Computed values

When triclinic CaGe2O5 ((100) biaxial strain, ε = +1%) is calculated with HSE06, the lowest optical phonon at the zone centre (negative if imaginary) is 90.86 cm⁻¹.
We ran MACE-MPA-0 (machine-learned potential) on MnGa2Al6 (P-62m) (remark: without LO-TO splitting) and found that its highest zone-center phonon frequency is 298 cm-1.
We ran LDA on ordered NaMg0.5Hg0.5F3 (R3) and found that its calculated smallest direct gap is 2.915 eV.
We ran AM05 on Cr6PdPtN2 (Fm-3m) (+6.75% shear strain between [001] and [110]) and found that its density of states within about 0.2 eV of the Fermi level is 1.438 states/eV per atom and its largest spin moment on one atom is 0.000 μB.
We ran PET-MAD-S 1.6 (machine-learned potential) on ordered VW0.5Mo0.5 (Fm-3m) and found that its formation energy is -0.12 eV/atom.
We ran PBEsol on ordered CuHgInTe0.5S2.5 (P1) and found that its volume is 23.6 Å³/atom.
When Sc6Sn2O (P-3m1) is calculated with MACE-MPA-0 (machine-learned potential), the bulk modulus is 78 GPa.
We ran PBEsol on AcZn2VN4 (I-42m) (ε = +2% along [001], all other strain components zero) and found that its lowest optical phonon at the zone centre (negative if imaginary) is 128.8 cm⁻¹, its mean electronic relative permittivity is 9.270 and its long-wavelength refractive index (mean over directions) is 3.045.
When Be3Hg2ZnSe6 (P3m1) (in the Be3Hg2ZnS6 lattice) is calculated with PBEsol, the lowest optical phonon at the zone centre (negative if imaginary) is -32.36 cm⁻¹.
We ran r²SCANh on CaIn2O4 (Cmcm) (+1.5% biaxial strain in the (100) plane, other dimensions held) and found that its calculated smallest direct gap is 3.110 eV, its energy relative to the unstrained cell is 6.640 meV/atom and its mean in-plane stress, positive in tension is 5.476 GPa. When unstrained CaIn2O4 (Pnma) is measured, the band gap is 3.2 eV (powder, approximate, RuO2-loaded photocatalyst).
When r-BN (R3m) (at 3 GPa) is calculated with r²SCAN+rVV10, the change in volume is -5.747 %.
We ran PBEsol on CrP (Cmcm) and found that its volume is 11.5 Å³/atom. Experimentally, CrP (Pnma) has a volume of 12.47 Å³/atom (diffraction).